formula, space group, system, lab value, method, remark, result
Mg2Co, P6222, -, -, MACE-MPA-0 (machine-learned potential), -, bulk modulus 65 GPa
monoclinic CoPdNi2Ge4, "Pm, #6", -3.6% biaxial strain in the (001) plane, -, PBEsol, -, distance from germanium to the furthest atom in its first coordination sphere 2.709 Å; strain along the (001) plane normal 4.459 %
CuInSn, I4mm, at 3 GPa, -, PET-OMat-S (machine-learned potential), -, volume per atom 20 Å³ per atom
cubic BaB6 (barium hexaboride), "Pm-3m, #221", -, volume = 11.11 Å³/atom (diffraction), PBEsol, -, volume per atom 11 Å³ per atom
trigonal Mg2ZnSTe2, "P3m1, #156", -, -, PBE, -, computed E_g 0.6 eV
hexagonal InS (indium monosulfide), "P6_3/mmc, #194", -, "InS (Pnnm): band gap = 1.9 eV (single crystal, 300 K, optical measurements)", r2SCAN+D3(BJ), -, computed E_g 1.2 eV
rhombohedral ordered KCl0.5Br0.5, "R-3m, #166", +1.6% biaxial strain in the (0001) plane, -, PBE, -, strain along the (0001) plane normal -1.550 %
trigonal ordered In0.25Ga0.75Se, "P3m1, #156", -0.5% biaxial strain in the (0001) plane, -, PBEsol+D3, -, volume per atom 24 Å³ per atom
L10 FeNi, "P4/mmm, #123", -, "Fe0.5Ni0.5 (alloy, Fm-3m): saturation moment per atom = 1.65 μB (magnetisation)", PW91, -, magnetic moment per atom 1.6 Bohr magnetons per atom
Sr3Ti2CrO9, Cmmm, -, -, PBE+U, -, volume per atom 12 Å³ per atom
tetragonal TiBrCl, "P4/nmm, #129", -, -, TPSS, -, magnetic moment per atom 0.7 Bohr magnetons per atom
monoclinic Pd3PtGe2Ga2, "Pm, #6", -, -, vdW-DF, -, Fermi-level density of states 0.280 states/eV per atom
trigonal tellurium, "P3_121, #152", -1.5% biaxial strain in the (10-10) plane, unstrained Te (P3121): volume = 33.94 Å³/atom (diffraction), r2SCAN+D4, -, volume per atom 34 Å³ per atom
rhombohedral HfSiO4 (hafnium silicate), "R-3m, #166", +1.5% biaxial strain in the (0001) plane, unstrained HfSiO4 (amorphous): band gap = 6.0 eV, LDA, -, computed E_g 4.7 eV
cubic Ga (gallium), "I-43d, #220", +0.8% uniaxial strain along [111], "unstrained Ga (Cmce): band gap = 0 eV (a metal, no gap)", PBEsol, -, computed E_g 0.0 eV
VFeNi6, Cmmm, -, -, PBEsol, -, magnetic moment per atom 0.6 Bohr magnetons per atom
monoclinic Ag2Cu3NiSn2, "Pm, #6", +3% uniaxial strain along [001], -, PBE, -, mean density of states in a window of roughly ±0.2 eV centred on E_F 0.358 states/eV per atom
cubic RuNi2Sn, "Fm-3m, #225", -, -, PBEsol, -, mean density of states in a window of roughly ±0.2 eV centred on E_F 1.231 states/eV per atom; average band velocity magnitude at E_F 1.571 10⁵ m/s
tetragonal Ti4CN, "I-4m2, #119", +1% biaxial strain in the (001) plane, -, GFN1-xTB (tight binding), -, volume per atom 13 Å³ per atom
trigonal MgCd2Se3, "P3m1, #156", -, -, r2SCAN+D4, -, volume per atom 28 Å³ per atom
hexagonal ordered Ba0.5Sr0.5Pt5, "P6/mmm, #191", -, -, PBE, -, volume per atom 19 Å³ per atom
hexagonal WMoO2S2, "P-6m2, #187", +2% biaxial strain in the (0001) plane, -, r2SCAN+rVV10, -, computed E_g 0.0 eV
anatase titanium dioxide, -, +3% biaxial strain in the (001) plane, -, CHGNet 0.3.0+D3(BJ) (machine-learned potential), -, E_strain 15.66 meV/atom; average in-plane stress (tensile positive) 7.287 GPa
orthorhombic Sr3ZrTi2O9, "Cmmm, #65", -0.75% biaxial strain in the (001) plane, -, MACE-MPA-0+D3(BJ) (machine-learned potential), -, volume per atom 13 Å³ per atom
SnSi6C3, Cm, -, -, PET-OMAD-S (machine-learned potential), -, volume per atom 14 Å³ per atom
trigonal ordered Si0.25Ge0.75, "P3m1, #156", -0.75% biaxial strain in the (0001) plane, -, LDA, -, E_strain 1.501 meV/atom; average in-plane stress (tensile positive) -1.519 GPa
orthorhombic K2CoMnF7, "Imma, #74", -, -, PBE+U, -, a-axis length 7.752 Å; cell parameter along the b axis 10.85 Å; unit-cell edge length c 8.044 Å
V4CN3, Cmmm, -, -, LDA, without LO-TO splitting, highest Γ-point phonon frequency 737 cm^-1
trigonal Zr2HfN3, "P-3m1, #164", on the lattice of Zr2TiN3, -, PBE, -, computed E_g 0.0 eV
monoclinic GaAl2BN4, "Pm, #6", -, -, PET-OMat-S (machine-learned potential), without LO-TO splitting, highest Γ-point phonon frequency 915 cm^-1
monoclinic Sc2InGa3N6, "Pm, #6", +2% biaxial strain in the (001) plane, -, PBEsol, -, distance from gallium to the furthest atom in its first coordination sphere 2.318 Å; strain along the (001) plane normal -0.884 %
cubic MnZn, "Pm-3m, #221", "+2% biaxial strain in the (110) plane, other dimensions held", -, r2SCAN, doubtful, E_strain 8.752 meV/atom; average in-plane stress (tensile positive) 4.461 GPa